GaAlAsSb in Pmc21; TASK; computed lowest direct bandgap 1.024 eV
delafossite YCuO2 in R-3m, +3% shear strain between [11-20] and [1-100]; HSE06 hybrid DFT; computed lowest direct bandgap 4.050 eV
orthorhombic BaSi2 in Pnma, -1.6% biaxial strain in the (010) plane; PBEsol0; computed lowest direct bandgap 1.921 eV [experiment: BaSi2 (Pnma): smallest direct gap 1.39 eV (film, 500 nm, 295 K, direct absorption edge from photocurrent spectrum)]
YAP (YAlO3), +2.4% uniaxial strain parallel to [100]; DD-r²SCANH; computed lowest direct bandgap 8.690 eV
Rb2LiIrBr6 (rubidium lithium iridium bromide) in P-3m1, +2.4% (11-20) biaxial strain, out-of-plane dimension fixed; HSE06 hybrid DFT; computed lowest direct bandgap 3.258 eV
HgZn2S3 (mercury zinc sulfide) in Imm2; M06-2X; computed lowest direct bandgap 4.722 eV
HfZr2C3 (hafnium zirconium carbide) in P3m1, (0001) in-plane biaxial strain of -0.8%; AM05; computed lowest direct bandgap 0.408 eV
CsAcSeTe in R3m; PBE0; computed lowest direct bandgap 3.735 eV
C2HgN2 in I-42d, under 0.5 GPa; rVV10; computed lowest direct bandgap 4.731 eV
CoIr3Sb4Te4 in R3, (0001) in-plane biaxial strain of +2.4%; DFT (PBEsol); computed lowest direct bandgap 0.813 eV
ICl in P21/c; HSE06+D3(BJ); computed lowest direct bandgap 2.964 eV
KTe in P63/mmc; r2SCAN meta-GGA; computed lowest direct bandgap 0.978 eV
HgI (mercury iodide) in I4/mmm; GW (G₀W₀@HSE06); computed lowest direct bandgap 3.015 eV
Fr2Ga2P2O in C2/m; HSE06 hybrid DFT; computed lowest direct bandgap 1.876 eV
CaSiAs2 in I-42d; DFT (PBEsol); computed lowest direct bandgap 1.192 eV
LuAuSSe in R-3m, lattice parameters set to LuAgSSe values; HSE06 hybrid DFT; computed lowest direct bandgap 1.892 eV